cubic ordered SnAs0.75P0.25 in #221
functional: revPBE
density of states within about 0.4 eV of the Fermi energy: 0.349 states/eV per atom

trigonal CrMo3C2N2 in #164
functional: MACE-MPA-0 (machine-learned potential)
softest optical mode frequency at q = 0 (negative if unstable): 93.58 1/cm

W2Se3Te in C2/m, sheet, 2 layers
functional: LDA
ionisation energy: 4.61 eV

tetragonal AlGa2As3 in #119
functional: B3LYP
computed electronic band gap: 1.71 eV

cubic PdSe2 in #205
functional: CHGNet 0.3.0 (machine-learned potential)
volume per atom: 20.2 Å³ per atom
lab value: PdSe2 (Pbca): volume = 21.20 Å³/atom (diffraction)

Co, (0001) film, about 10 Å thick
functional: LDA
workfunction: 5.01 eV

tetragonal WSi2(100) surface, film thickness 6.5 Å
functional: PBE
average nearest-neighbor distance ⟨dNN⟩: 2.555 Å
slab thickness between the outermost nuclei: 4.792 Å
min. internuclear distance: 2.544 Å

MgSnO2 in Pm, neutral O vacancy (site 4 of 6), 24-atom cell
functional: PBE+D3(BJ)
computed widest band gap in the vicinity of the Fermi level: 0.688 eV
computed energy gap between occupied and unoccupied states: 0.688 eV

hexagonal ordered Hg0.5Mg0.5Se in #186, Sb_Se center (next to 1 Hg and 3 Mg), on 1 of 16 sublattice sites
functional: r2SCAN
remark: doubtful: the moment doesn't fit the electron count, so bands are partly filled on this k-mesh
M_tot per cell: 0.781 μB
highest spin magnetic moment among all atomic sites: 0.212 μB

rhombohedral PbSi7(11-20) surface in #160, film thickness 9.9 Å
functional: LDA
density of states within about 0.2 eV of the Fermi energy: 0.273 states/eV per atom

trigonal BeCd3Zn2S6 in #156, Zn_Cd^0 center (site 2 of 3), 36-atom simulation cell, with respect to the elemental phases
functional: r2SCAN
remark: doubtful: the cells may differ in a second way, such as a distortion that only some of them made, so their differences needn't come from the stated change
E_form: -0.61 eV

tetragonal HfTa2C3(110) surface in #139, film thickness 9.0 Å
functional: PBEsol
density of states within about 0.2 eV of the Fermi energy: 0.217 states/eV per atom

tetragonal ordered Ga0.4Al0.6As(100) surface in #119, film thickness 8.1 Å
functional: PBE+D3(BJ)
electron affinity χ: 3.95 eV

trigonal LuF3(10-10) surface in #164, film thickness 13.4 Å
functional: revPBE
remark: doubtful: it includes the strain energy of another functional's geometry
E_surf: 0.10 J m-2

tetragonal ordered Sc0.5In0.5N(110) surface in #123, film thickness 6.8 Å
functional: r²SCAN+rVV10
ionisation energy: 3.87 eV

B2 RuAl in Pm-3m, neutral Al-on-Ru antisite, 32-atom cell
functional: MS2
density of states within about 0.4 eV of the Fermi energy: 0.585 states/eV per atom